## 3R-silver indium oxide
HSE06@PBE results
theoretical band gap: 1.52 eV
lab value: optical gap 2.1 eV (from a Tauc plot, at an unstated temperature, by diffuse reflectance, on a powder)

## rhombohedral ordered Sr<sub>0.5</sub>Ca<sub>0.5</sub>F<sub>2</sub>(11-20) surface in #166, 4.0 Å film
HSE06@PBE results
theoretical band gap: 7.91 eV

## α-cristobalite GeO2 in P41212
PBE+D3 results
theoretical band gap: 3.16 eV
lab value: GeO2 (rutile, P42/mnm): band gap 4.68 eV (10 K, optical absorption)

## tetragonal Ga<sub>2</sub>AlP<sub>3</sub>(100) surface in #119, 3.9 Å film
PBE+D3(BJ) results
theoretical band gap: 2.04 eV

## ferroelectric lithium niobate in #161
PBE0@PBE results
theoretical band gap: 6.15 eV
lab value: band gap 4.0 eV (approximate)

## tetragonal TiAg(100) surface in #129, 7.1 Å film
GGA-PBE results
theoretical band gap: 0.00 eV

## rhombohedral ordered In<sub>0.5</sub>Ga<sub>0.5</sub>P<sub>0.5</sub>Sb<sub>0.5</sub>(11-20) surface in #160, 6.4 Å film
HSE06+D3(BJ) results
theoretical band gap: 0.82 eV

## beta-quartz-type beryllium fluoride
HSE06@PBE results
theoretical band gap: 10.40 eV

## triclinic Sn<sub>3</sub>Se<sub>2</sub>S<sub>4</sub> in #2, nanosheet, 2 layers
HSE06@PBE results
theoretical band gap: 2.03 eV

## anatase-type SnO2 in I41/amd, (100) surface, 8.0 Å film
PBE+D3(BJ) results
theoretical band gap: 1.68 eV
lab value: bulk SnO2 (rutile, P42/mnm): band gap 3.7 eV

## wurtzite lithium chloride
WC results
theoretical band gap: 5.77 eV
lab value: LiCl (NaCl structure, Fm-3m): band gap 9.5 eV (approximate value)

## monoclinic ordered Al<sub>0.5</sub>Ga<sub>0.5</sub>N in #8
r²SCAN results
theoretical band gap: 3.36 eV

## Zr2AlP in Pmn21
GGA-PBEsol results
theoretical band gap: 0.00 eV

## InAs (indium arsenide), (110)-oriented surface, 8.8 Å film
HSE06+D3(BJ) results
theoretical band gap: 1.40 eV
lab value: bulk InAs (F-43m): band gap 0.36 eV (300 K)

## monoclinic ordered NaBiS<sub>1.5</sub>Te<sub>0.5</sub>(010) surface in #8, 6.3 Å film
GGA-PBE results
theoretical band gap: 0.52 eV

## hexagonal K<sub>5</sub>AuP<sub>2</sub> in #194
HSE06+D3(BJ) results
theoretical band gap: 1.24 eV